DFT results

Compound & Space group & System & Functional & Remark & E$_{f}$ [eV/atom] & experiment \\
\hline
LaInSc$_{2}$O$_{6}$ & R32 & - & GGA-PBE & doubtful: it includes the strain energy of another functional's geometry & -3.1 & - \\
ordered Ta$_{0.25}$Nb$_{0.75}$Co$_{2}$ & P3m1 & ferromagnetic & GGA-PBEsol & - & -0.2 & - \\
NaAgF2 & P3m1 & - & GGA-PBE & - & -1.8 & - \\
InGaSeTe & C2 & - & AM05 & doubtful: it includes the strain energy of another functional's geometry & -0.3 & - \\
TaRuN2 & P63/mmc & - & PET-OMat-S (machine-learned potential) & - & -0.4 & - \\
MoReTe$_{4}$ & Cm & - & DFT-LDA & doubtful: it includes the strain energy of another functional's geometry & -0.1 & - \\
Ag$_{2}$PdSiO$_{4}$ & I-4m2 & - & AM05 & - & -0.7 & - \\
WRuIrCo & Pmmm & - & DFT-LDA & - & -0.2 & - \\
Zr$_{5}$Sn$_{3}$ & P6$_{3}$/mcm & - & PET-OMat-S (machine-learned potential) & - & -0.6 & formation enthalpy = -570 kJ/mol \\
Ca$_{3}$Ti$_{2}$SnO$_{9}$ & Cm & - & revPBE & doubtful: it includes the strain energy of another functional's geometry & -2.6 & - \\
ZnCdNi$_{4}$O$_{8}$ & I-4m2 & - & GGA-PBE & - & -0.9 & - \\
ilmenite-type KSbO$_{3}$ & - & - & SevenNet-0+D3(BJ) (machine-learned potential) & - & -1.8 & - \\
Sn3Pb5Si4 & P3m1 & - & PET-MAD-S 1.6 (machine-learned potential) & doubtful: it relaxed to a cell whose proportions differ from the given one's by over 8% & 0.3 & - \\
Al$_{3}$AsSb$_{2}$ & P3m1 & - & PET-OMat-S (machine-learned potential) & - & -0.2 & - \\
TaWRu$_{3}$Co$_{3}$ & P4mm & - & SCAN & doubtful: it includes the strain energy of another functional's geometry & 0.0 & - \\
Pt$_{3}$NiGeSi$_{3}$ & Pm & - & WC & doubtful: it includes the strain energy of another functional's geometry & -0.6 & - \\
FeNiAs2O8 & Pc & - & PBE+U & - & -1.5 & - \\
ScYAl$_{2}$O$_{6}$ & P-3m1 & - & GGA-PBEsol & - & -3.4 & - \\
BScN$_{2}$ & P-4m2 & - & DFT-LDA & doubtful: it includes the strain energy of another functional's geometry & -1.0 & - \\
NbMnSi$_{2}$ & Pmn2$_{1}$ & - & r²SCAN & doubtful: it includes the strain energy of another functional's geometry & -0.4 & - \\
TiVO$_{4}$ & Pmc2$_{1}$ & - & GGA-PBE & doubtful: it includes the strain energy of another functional's geometry & -2.7 & - \\
Pb$_{3}$ZrSn$_{2}$O$_{9}$ & P-3m1 & - & GGA-PBEsol & doubtful: it includes the strain energy of another functional's geometry & -1.9 & - \\
IrCuGa$_{6}$ & P-6m2 & - & DFT-LDA & doubtful: it includes the strain energy of another functional's geometry & -0.1 & - \\
ordered InAs$_{0.5}$Sb$_{0.5}$ & P-4m2 & - & PBE+D4 & - & -0.1 & - \\
CsTlHBr & P4mm & - & DFT-LDA & - & -0.7 & - \\
ordered Cd$_{0.25}$Zn$_{0.75}$O & Pm & - & GGA-PBE & - & -1.3 & - \\
MoReS$_{4}$ & P-3m1 & - & GGA-PBE & doubtful: it includes the strain energy of another functional's geometry & -0.6 & - \\
CsRbW$_{4}$S$_{12}$ & F-43m & - & LAK & doubtful: it includes the strain energy of another functional's geometry & -0.5 & - \\
PdPtSbNa & P3m1 & - & revTPSS & doubtful: it includes the strain energy of another functional's geometry & 0.0 & - \\
WO3 & P4/nmm & - & GGA-PBE & - & -2.2 & WO3 (P21/c): formation enthalpy = -842.9 kJ/mol \\
Na$_{3}$Fe$_{2}$NiO$_{6}$ & C2/m & - & PBE+U & - & -1.7 & - \\
B20 RuSi & - & - & AM05 & - & -0.7 & RuSi (phase not stated): formation enthalpy = -0.347 eV/atom (298 K) \\